Computed values

## ScHf3Ir12 [P4/mmm], neutral H interstitial, 32-atom cell
vdW-DF2 results
D(E) averaged from about 0.4 eV below to about 0.4 eV above E<sub>F</sub>: 0.761 states/eV per atom

## tetragonal silver aluminium diselenide (AgAlSe<sub>2</sub>) [P-4m2], substitutional lead impurity at the silver site (Pb<sub>Ag</sub>), 1 of 8 replaced
MS-PBEl results
remark: doubtful: it includes the strain energy of another functional's geometry
substitution energy E<sub>sub</sub>: 1.64 eV

## BaGa<sub>3</sub>Al, (100)-oriented slab, with a thickness of about 11 Å
DFT-r2SCAN results
work function Φ: 3.57 eV

## cubic ordered Hf<sub>0.5</sub>Zr<sub>0.5</sub>V<sub>2</sub> [F-43m], substitutional manganese impurity at the hafnium site (Mn<sub>Hf</sub>), 1 of 4 replaced
DFT-r2SCAN results
D(E) averaged from about 0.4 eV below to about 0.4 eV above E<sub>F</sub>: 1.569 states/eV per atom
spin polarization near E<sub>F</sub>: -18.24 %
maximum spin magnetic moment on a single atom: 3.477 Bohr magnetons

## YMn2Si2 [I4/mmm]
MS1 results
D(E) averaged from about 0.4 eV below to about 0.4 eV above E<sub>F</sub>: 0.473 states/eV per atom
spin polarization near E<sub>F</sub>: -27.98 %
maximum spin magnetic moment on a single atom: 2.144 Bohr magnetons
observed: ordered moment 2.4 μB (for Mn, 80 K, neutron powder diffraction)

## tetragonal Rb<sub>2</sub>MgMnF<sub>6</sub> [P4/mmm]
SevenNet-0+D3(BJ) (machine-learned potential) results
remark: not the ground state
C44: 31.93 GPa
ν (Hill average): 0.268
longitudinal sound speed in the polycrystalline material: 5.100 km/s
transverse sound velocity v<sub>t</sub> of the polycrystalline aggregate: 2.869 km/s
Debye temperature from elastic constants: 387.6 K

## orthorhombic SrSi<sub>6</sub> [Cmcm], substitutional aluminum impurity at the silicon site (Al<sub>Si</sub>) (site 2 of 3), 1 of 36 replaced
r2SCAN+rVV10 results
D(E) averaged from about 0.4 eV below to about 0.4 eV above E<sub>F</sub>: 0.256 states/eV per atom

## rhombohedral Mg<sub>2</sub>ZrTiO<sub>6</sub> [R3]
SevenNet-0+D3(BJ) (machine-learned potential) results
bulk modulus B<sub>0</sub>: 165 GPa